DFT results

As measured, SrO (Fm-3m) has a shear modulus of 58.7 GPa, a Young's modulus of 146.9 GPa (240 K, Hill average of single-crystal elastic constants) and a Poisson's ratio of 0.235 (isotropic average of measured elastic constants). DFT (LDA) gives SrO (P6_3/mmc) (initial space group P63/mmc) a shear modulus (Hill average) of 26.58 GPa, a Young's modulus (Hill average) of 72.09 GPa, an energy relative to the rocksalt structure of 94.06 meV/atom and a Poisson's ratio (Hill average) of 0.356.

DFT-PBEsol gives K2AcScSe4 (P2/m) a transverse speed of sound in a polycrystal of 2.167 km/s and an elastic Debye temperature of 231.8 K.

PBEsol+D3(BJ) gives BaB2C2 (I4/mcm) a volume of 12.7 Å³/atom.

r²SCAN+D3(BJ) gives MgTe (R-3m) (-2% uniaxial strain along [11-20]) a lowest optical phonon at the zone centre (negative if imaginary) of 62.42 cm⁻¹, a mean lattice thermal conductivity at 300 K of 7.130 W/(m K), a lattice thermal conductivity across the c axis at 300 K of 9.898 W/(m K), a lattice thermal conductivity along the c axis at 300 K of 1.594 W/(m K) and a mean lattice thermal conductivity at 300 K with a single isotope of each element of 7.339 W/(m K).

DFT (r2SCAN) predicts that Ti2MoRu (Fm-3m) has an elastic constant C44 of 48.81 GPa, a Poisson's ratio (Hill average) of 0.355, a longitudinal speed of sound in a polycrystal of 6.017 km/s, a transverse speed of sound in a polycrystal of 2.851 km/s and an elastic Debye temperature of 386.9 K.

DFT-PBEsol gives CaAlGa3O7 (P1) a calculated band gap of 2.98 eV.

PBEsol+DMFT gives HfNb3C2N2 (P3m1) a calculated band gap of 0.00 eV.

DD-r²SCANH predicts that cubic Cs2NaAlF6 ((001) in-plane biaxial strain of +2%, no out-of-plane cell relaxation) has a calculated band gap of 12.26 eV.

DFT (LDA) predicts that In3Ga3AlP7 (R3m) has a mean electron mass of 0.09 m_e.

DFT-PBEsol gives Si5C3Ge2 (I-4m2) (+0.8% equibiaxial strain in (001)) a density of states within about 0.2 eV of the Fermi level of 0.151 states/eV per atom and a mean in-plane stress, positive in tension of 1.425 GPa.

hybrid DFT (HSE06) gives DyMn2Si2 (I4/mmm) (remark: doubtful) a volume of 17.8 Å³/atom.

hybrid DFT (HSE06) gives Mg2PbSiP4 (I-4) a calculated smallest direct gap of 2.041 eV.

hybrid DFT (HSE06) predicts that Zr3V3SiAs2 (P-62m) (lattice fixed to that of Zr3Ti3SiAs2) has a net moment of 0.56 μB/atom.

DFT-PBEsol gives Zn2SnSiSb2P2 (P1) a mean electron mass of 0.30 m_e.

PET-OMat-S (machine-learned potential) predicts that Ru2Pt3 (R-3m) has a bulk modulus of 255 GPa.

hybrid DFT (HSE06) gives Ti2VGe6 (C222) an energy of formation of -0.34 eV/atom.

PET-OMat-S (machine-learned potential) predicts that Nb2IrCo5 (Amm2) has an energy of formation of -0.24 eV/atom.

DFT (r2SCAN) gives Cs2Pd3Se4 (Fmmm) a volume of 29.6 Å³/atom.

hybrid DFT (HSE06) gives Cd3In2GaP3Se3 (Cm) a volume of 26.1 Å³/atom.

MACE-MPA-0 (machine-learned potential) gives Au5Cu4 (I4/mmm) a lowest optical phonon at the zone centre (negative if imaginary) of 46.61 cm⁻¹.

PET-OMat-S (machine-learned potential) gives InCu (P6_3/mmc) an energy of formation of 0.05 eV/atom.

DFT (r2SCAN) gives NbCr2Si (Ama2) (on the lattice of Ta2NbSi) a density of states within about 0.2 eV of the Fermi level of 0.640 states/eV per atom, a spin polarisation near the Fermi level of 23.32 % and a largest spin moment on one atom of 3.329 μB.

PET-OMat-S+D3(BJ) (machine-learned potential) gives Al3As2Sb (I-4m2) a shear modulus (Hill average) of 34.64 GPa, a Young's modulus (Hill average) of 88.54 GPa, an elastic constant C11 of 120.5 GPa, an elastic constant C12 of 28.22 GPa, an elastic constant C13 of 51.30 GPa and an elastic constant C33 of 95.94 GPa.

hybrid DFT (HSE06) gives AgAu2SF2 (Immm) a volume of 17.4 Å³/atom.

DFT (r2SCAN) gives Ba3SrAsSbBr2 (Pm) a mean distance from Sr to its 6 nearest neighbours of 3.363 Å and a mean distance from Ba to its 6 nearest neighbours of 3.431 Å.

hybrid DFT (HSE06) predicts that Ga3AlPN3 (Pm) (uniaxially strained by +0.8% along [100]) has a calculated band gap of 0.69 eV.

DFT (r2SCAN) predicts that ZrPdNiSn (F-43m) has an energy of formation of -0.59 eV/atom.

DFT-PBEsol gives PrOF (P4/nmm) a lowest optical phonon at the zone centre (negative if imaginary) of 95.10 cm⁻¹.

DFT-PBEsol predicts that NbCoRuSi2 (I-4m2) has a lowest optical phonon at the zone centre (negative if imaginary) of 104.0 cm⁻¹.

vdW-DF3-opt1 gives ZrSe2Cl2 (C2/m) a mean electron mass of 0.38 m_e.

DFT-PBEsol predicts that BaPd2 (P6/mmm) has a volume of 24.9 Å³/atom.

PBEsol0 gives In3Al2P2Sb3 (R3m) ((0001) in-plane biaxial strain of +3%, no out-of-plane cell relaxation) a calculated band gap of 0.85 eV.